[r2SCAN] Hg2Ta2O7 (C2/c) (remark: without LO-TO splitting): highest phonon wavenumber at q = 0 (without LO–TO splitting) = 946 cm^-1
[r2SCAN+rVV10] KNa2AlF6 (Fm-3m) (remark: without LO-TO splitting): highest phonon wavenumber at q = 0 (without LO–TO splitting) = 627 cm^-1
[r2SCAN+rVV10] lithium fluoride (LiF) (I41md) (remark: without LO-TO splitting): highest phonon wavenumber at q = 0 (without LO–TO splitting) = 672 cm^-1 [lab value: LiF (Fm-3m): highest zone-centre phonon 305.2 cm⁻¹]
[r2SCAN] Ca2MgWO6 (P21/c) (remark: without LO-TO splitting): highest phonon wavenumber at q = 0 (without LO–TO splitting) = 832 cm^-1 [lab value: highest zone-centre phonon 836 cm⁻¹ (powder, Raman)]